{"formula": "Mn2PAs", "sg": "Pmc21", "case": "+1.5% biaxial strain in the (001) plane", "xc": "LAK", "net spin moment [Bohr magnetons per atom]": 1.2}
{"formula": "SbNbAs2I2", "sg": "P-6m2", "xc": "PET-MAD-S 1.6 (machine-learned potential)", "remark": "doubtful: it includes the strain energy of another functional's geometry", "E_form [eV per atom]": -0.1}
{"formula": "ordered CsSnBr1.5I1.5", "sg": "Pmmm", "case": "biaxially strained by +1.5% in the (001) plane", "xc": "DFT-PBE", "lattice parameter a [Å]": 5.975, "b-axis lattice constant [Å]": 6.239, "unit-cell edge length c [Å]": 12.59, "crystal density [g/cm³]": 3.975, "average nearest-neighbor distance [Å]": 3.293, "min. Cs–1NN distance [Å]": 4.238}
{"formula": "HfZrNbN3", "sg": "Imm2", "case": "+0.75% biaxial strain in the (100) plane", "xc": "DFT-PBE", "density of states within about 0.2 eV of the Fermi energy [states/eV per atom]": 0.343, "strain-induced change in total energy [meV atom⁻¹]": 2.012, "average in-plane stress (σ_xx + σ_yy)/2 (tensile > 0) [GPa]": 3.771}
{"formula": "SnNiAg2", "sg": "F-43m", "xc": "DFT-PBEsol", "V/N [Å^3/atom]": 16}
{"formula": "Ni4PtCo5", "sg": "P3m1", "xc": "EAM (force field)", "compression modulus [GPa]": 178}
{"formula": "molybdenum (Mo)", "xc": "DFT-PBE", "compression modulus [GPa]": 259, "experiment": "bulk modulus 261 GPa (fiber)"}
{"formula": "Cd2SeTe", "sg": "R3m", "case": "+3% biaxial strain in the (0001) plane, other dimensions held", "xc": "DFT-PBEsol", "strain-induced change in total energy [meV atom⁻¹]": 15.96, "average in-plane stress (σ_xx + σ_yy)/2 (tensile > 0) [GPa]": 2.755}
{"formula": "bct tin", "sg": "I4/mmm", "xc": "DFT-PBEsol", "V/N [Å^3/atom]": 26, "experiment": "volume 29.51 Å³/atom (diffraction)"}
{"formula": "CaCo2O4", "sg": "Cmcm", "xc": "DFT-PBE", "remark": "doubtful: the gap is so narrow that the bands may be crossed or inverted", "computed E_g^dir [eV]": 0.200}
{"formula": "rock-salt cesium chloride", "sg": "Fm-3m", "xc": "HSE06@PBE", "computed band gap [eV]": 6.3, "experiment": "CsCl (Pm-3m): band gap 8.3 eV"}
{"formula": "Ga4AlP2Bi3", "sg": "R3m", "xc": "PET-OMat-S (machine-learned potential)", "remark": "without LO-TO splitting", "highest-frequency Γ mode without LO–TO splitting [cm-1]": 398}
{"formula": "Li4SnCO6", "sg": "C2", "case": "at 16 GPa", "xc": "AM05", "V/N [Å^3/atom]": 9}
{"formula": "NbW3C2N2", "sg": "Pmm2", "case": "-2% biaxial strain in the (001) plane", "xc": "DFT (r2SCAN)", "largest C–ligand distance in the first coordination shell [Å]": 2.213, "out-of-plane strain normal to (001) [%]": 1.141}
{"formula": "InGa2N3", "sg": "I-4m2", "xc": "r2SCAN+D3(BJ)", "remark": "without LO-TO splitting", "highest-frequency Γ mode without LO–TO splitting [cm-1]": 670}
{"formula": "aluminum tantalate (AlTaO4)", "sg": "I-4m2", "xc": "DFT-PBE", "V/N [Å^3/atom]": 12, "experiment": "AlTaO4 (C2/m): volume 11.73 Å³/atom (diffraction)"}